DFT results

At the r2SCAN level, CsCO3 (R-3c, No. 167) shows a volume of 23.6 Å³/atom.
At the PBEsol+D3(BJ) level, In2S3 (Imm2, No. 44) shows a volume of 24.0 Å³/atom. Experimentally, In2S3 (R-3c) has a volume of 21.83 Å³/atom (diffraction).
According to r2SCAN, Mg3Zn3S2Se2Te2 (C2, No. 5) has an ω_max(Γ) of the simulation cell of 324.3 cm^-1 and a mixing energy relative to Mg3SSeTe and Zn3SSeTe in the Imm2 structure of -11.76 meV/atom.
At the HSE06+BSE level, KInO2 (P-3m1, No. 164) shows an index of refraction at 589 nm (excitons included) of 2.029.
At the HSEsol level, HfCu3Se4 (P-43m) shows a computed bandgap energy of 0.00 eV.
At the PBEsol level, ordered Sn0.2Ge0.8 (C2/m, No. 12) shows a volume of 25.1 Å³/atom.
According to LDA, 1T-TaS2 has a softest optical mode frequency at q = 0 (negative if unstable) of 235.1 cm^-1.
At the PBEsol level, La2Al2Se3S (Pm) shows a VRH shear modulus G of 41.60 GPa, a Hill-averaged Young's modulus of 102.9 GPa, an ω_max(Γ) of the simulation cell of 338.7 cm^-1, a ν_VRH of 0.236, a polycrystalline longitudinal elastic wave velocity vl of 4.682 km/s and a vt (polycrystal) of 2.751 km/s.
At the r2SCAN level, Ti5VNiPd (Pmm2, No. 25) (biaxially strained by +4.5% in the (100) plane) shows a lattice parameter along the a axis of 4.760 angstrom, a b of 5.184 angstrom, a unit cell dimension c of 5.110 angstrom, a mass density of 5.998 g cm⁻³, a nearest-neighbor distance averaged over all atoms of 2.516 angstrom and a shortest bond length from Ti to its first coordination sphere of 2.358 angstrom.
At the PBEsol level, Hf2TiMnAl3 (P6mm) (+1% uniaxial strain along [11-20]) shows a volume of 16.4 Å³/atom.
According to r2SCAN, Sn2Ge5C (Cmm2, No. 35) (biaxially strained by +0.8% in the (100) plane) (remark: without LO-TO splitting) has an ω_max(Γ) of 483 cm^-1.
According to PET-OMat-S (machine-learned potential), IrPtSn4 (P4/mmm) (-1.6% biaxial strain in the (001) plane) has a softest optical mode frequency at q = 0 (negative if unstable) of 75.51 cm^-1.
At the PBEsol level, ordered TiPdGe0.5Si0.5 (R3m, No. 160) shows a volume of 16.7 Å³/atom.
At the evGW@r²SCAN level, B7NAs6 (I-4m2) shows a computed bandgap energy of 1.08 eV.
At the optB88-vdW level, ordered Sr0.5Ca0.5Te (R-3m, No. 166) shows a volume of 34.9 Å³/atom.
At the HSE06 level, Pt2CuAl6 (P-3m1, No. 164) shows an enthalpy of formation of -0.73 eV per atom.